cubic SiV3 / B3LYP / B_0: 189 GPa; vs experimental value: bulk modulus 176 GPa (300 K)